Computed values

Task: estimate the HSE06 result for NaO4RbZn3 (No. 8).
Answer: calculated minimum direct energy gap 2.93 eV

Task: estimate the HSE06 result for Ca2MgN2 (No. 36).
Answer: calculated minimum direct energy gap 2.54 eV

Task: estimate the HSE06 result for HgK2O2 (No. 139).
Answer: calculated minimum direct energy gap 3.75 eV, D_calc 4.74 g cm⁻³ and E_hull (compound itself excluded from the hull) -228 meV atom⁻¹

Task: estimate the r2SCAN+rVV10 result for BeHI (No. 33).
Answer: calculated minimum direct energy gap 4.36 eV

Task: estimate the r2SCAN result for As2H4O9Ti (No. 45).
Answer: calculated minimum direct energy gap 4.03 eV

Q: What does HSE06 give for Ba4Bi2O (No. 107)?
A: The calculated minimum direct energy gap is 1.10 eV, the D_calc is 6.19 g cm⁻³ and the E_hull (compound itself excluded from the hull) is -70 meV atom⁻¹.

Task: estimate the r2SCAN result for IrNaO7P2 (No. 163).
Answer: calculated minimum direct energy gap 2.95 eV

Q: What does HSE06 give for CaN2Ti (No. 59)?
A: The calculated minimum direct energy gap is 1.92 eV and the D_calc is 3.61 g cm⁻³.

Q: What does HSE06 give for ClISi (No. 11)?
A: The calculated minimum direct energy gap is 2.12 eV.

Task: estimate the HSE06 result for NiAs-type BaO (No. 194).
Answer: calculated minimum direct energy gap 3.91 eV
When BaO (NaCl type, Fm-3m) is measured, the smallest direct gap is 3.98 eV (single crystal, 2 K, direct gap at X point).

Task: estimate the HSE06 result for Cl2In2S4Zr (No. 12).
Answer: calculated minimum direct energy gap 2.17 eV

Task: estimate the HSE06 result for BaN4SrTh2 (No. 187).
Answer: calculated minimum direct energy gap 1.70 eV and calculated SOC-corrected band gap 1.39 eV

Task: estimate the HSE06+D3 result for Se2Zr (No. 164).
Answer: calculated minimum direct energy gap 1.55 eV, D_calc 5.80 g cm⁻³ and E_hull (compound itself excluded from the hull) -86 meV atom⁻¹
Experiment gives it a smallest direct gap of 1.61 eV and a density of 5.48 g/cm³ (hexagonal).

Q: What does r2SCAN give for O15Sn4SrTa4 (No. 164)?
A: The calculated minimum direct energy gap is 2.44 eV.

Task: estimate the HSE06 result for SrSiF6 (R-3m).
Answer: calculated minimum direct energy gap 10.07 eV

Task: estimate the PBE+D3 result for ClH (No. 176).
Answer: calculated minimum direct energy gap 5.79 eV

Task: estimate the HSE06 result for F6Li2Si (No. 150).
Answer: calculated minimum direct energy gap 11.03 eV

Task: estimate the r2SCAN+rVV10 result for ClHg3O (No. 2).
Answer: calculated minimum direct energy gap 0.64 eV

Task: estimate the r2SCAN result for Cl2O4Ra (No. 12).
Answer: calculated minimum direct energy gap 3.20 eV

Q: What does HSE06 give for Ba3O4 (No. 139)?
A: The calculated minimum direct energy gap is 3.04 eV.

Q: What does r2SCAN give for BiMo2O8Rb (No. 49)?
A: The calculated minimum direct energy gap is 2.81 eV.

Q: What does HSE06 give for P4S6Se5W4 (No. 143)?
A: The calculated minimum direct energy gap is 2.21 eV.

Task: estimate the HSE06 result for M'-type O4TaY.
Answer: calculated minimum direct energy gap 6.15 eV, calculated SOC-corrected band gap 5.74 eV, D_calc 7.53 g cm⁻³ and E_hull (compound itself excluded from the hull) -61 meV atom⁻¹
Experimentally, it has a band gap of 5.1 eV (powder, absorption edge and luminescence excitation). Experimentally, O4TaY (C2/c) has a band gap of 5.0 eV (transmittance). Experimentally, O4TaY (M' monoclinic, P2/c) has a density of 7.55 g/cm³ (lightly doped phosphor).

Q: What does HSE06 give for I6Li3Lu (No. 12)?
A: The calculated minimum direct energy gap is 3.18 eV.